Q: What does PET-OMat-S+D3(BJ) (machine-learned potential) give for a neutral H interstitial in GeSi2N4 in Imma (28-atom cell, from the pure elements)?
A: The defect formation energy is 1.4 eV.

Q: What does HSE give for the (11-20) facet of Al2 As3 B1 in No. 156 (slab thickness = 7.7 Å)?
A: The calculated bandgap energy is 1.5 eV.

Task: estimate the r²SCAN result for germanium-I.
Answer: polycrystalline shear modulus in the Voigt-Reuss-Hill approximation 55.10 GPa, E_VRH 131.3 GPa, c11 125.8 GPa, c12 43.50 GPa, c44 67.02 GPa and isotropic Poisson ratio (VRH) 0.192
Measurements on it find a shear modulus of 54.8 GPa, a Young's modulus of 131.6 GPa (isotropic aggregate from single-crystal data), a C11 of 128.9 GPa (single crystal, 300 K), a C12 of 48 GPa (single crystal, 300 K), a C44 of 67.7 GPa (diamond structure, 298 K) and a Poisson's ratio of 0.278 (close to -s12/s11, cube-axis value).

Task: estimate the GGA-PBE result for Al2 In2 N1 Sb3 in No. 35.
Answer: cell volume per atom 27 A^3/atom

Task: estimate the PBEsol+D3(BJ) result for a neutral As vacancy (site 1 of 5) in Al6PAs5 in P3m1 (36-atom cell).
Answer: total spin magnetic moment of the cell 1 Bohr magnetons and maximum spin magnetic moment on a single atom 0.060 Bohr magnetons

Q: What does LDA (VWN) give for the (110) facet of bcc molybdenum (slab thickness = 8.9 Å) (remark: doubtful: it includes the strain energy of another functional's geometry)?
A: The E_surf is 3.3 J m⁻².
In the lab, Mo (bcc, Im-3m) shows a mean surface energy of 2.2 J/m².

Q: What does PET-OMAD-S (machine-learned potential) give for the (110) facet of Ag2 Cd1 Li1 in No. 225 (slab thickness = 9.1 Å)?
A: The E_surf is 0.8 J m⁻².

Q: What does r²SCAN give for the neutral point defect I_{i} in γ-copper monoiodide (supercell of 32 atoms)?
A: The greatest distance moved by any host atom is 0.790 Å.

Task: estimate the PBE+D3(BJ) result for the (110) surface of chalcopyrite AgGaS2 in I-42d (10.0 Å film).
Answer: electron affinity 4.0 eV

Q: What does GGA-PBEsol give for the (100) surface of ZrTiSi2 in P21/m (15.4 Å film)?
A: The DOS within ~0.2 eV of EF is 0.531 states/eV per atom.

Task: estimate the rSCAN result for the (010) facet of ferroelectric orthorhombic hafnium(IV) oxide (slab thickness = 15.2 Å).
Answer: VBM depth below vacuum 7.5 eV

Q: What does RPBE give for the (001) facet of Nb1 Pt2 in No. 71 (slab thickness = 4.2 Å)?
A: The vacuum work function is 5.3 eV.

Task: estimate the LDA result for As2 Ga2 In4 P1 Sb3 in No. 5.
Answer: cell volume per atom 28 A^3/atom

Q: What does PET-OMat-S (machine-learned potential) give for Co5 Fe2 in No. 12?
A: The bulk modulus B0 is 175 GPa.

Q: What does HSE06@PBE give for the (0001) facet of beta-trigermanium tetranitride in No. 176 (slab thickness = 7.8 Å)?
A: The calculated direct gap Eg,dir is 1.857 eV.

Task: estimate the revPBE result for C2 Si1 Ti1 in No. 156.
Answer: electron effective mass m* 0.69 m₀

Q: What does GGA-PBEsol give for a neutral Si vacancy (site 2 of 2) in HfSnGe2Si2N8 in P1 (28-atom cell, from the pure elements)?
A: The defect formation energy is 9.3 eV.

Q: What does SCAN give for ordered Hf0.25Ti0.75O2 in No. 121?
A: The calculated bandgap energy is 2.9 eV.

Task: estimate the GGA-PBE result for the (010) facet of orthorhombic calcium dihydride (slab thickness = 5.3 Å).
Answer: calculated bandgap energy 3.3 eV

Q: What does PBE+D3(BJ) give for a free-standing 2D crystal of 2H-tantalum disulphide (3L)?
A: The DOS within ~0.2 eV of EF is 0.735 states/eV per atom.

Task: estimate the HSE result for K1 Pt2 Se3 in No. 166.
Answer: calculated bandgap energy 1.6 eV

Q: What does GGA-PBEsol give for a (0001) film of ReFe3 (about 10 Å thick ({0001} on the underlying hexagonal axes), with Ir for the outermost Fe) (remark: doubtful)?
A: The calculated bandgap energy is 0.0 eV.

Task: estimate the GGA-PBEsol result for the (11-20) facet of scandium sesquioxide (Sc2O3) in No. 160 (slab thickness = 10.2 Å).
Answer: E_surf 0.8 J m⁻²

Task: estimate the LDA result for a free-standing 2D crystal of 2H-stannic sulfide in No. 164 (2L).
Answer: electron affinity 5.4 eV
Experiment gives SnS2 (P-3m1) an electron affinity of 4.16 eV (single crystal, 300 K, slight surface contamination, possible band bending, XPS and IPES).